IrTe6Br3 (R-3c): theory against experiment

### Lattice constant c
| source | value | notes |
|---|---|---|
| r2SCAN+rVV10 | 9.845 Å | calculated |
| lab | 9.848 Å | X-ray cell quoted from ICSD 423673 |

### Lattice constant a
| source | value | notes |
|---|---|---|
| r2SCAN+rVV10 | 14.79 Å | calculated |
| lab | 14.624 Å | X-ray cell quoted from ICSD 423673 |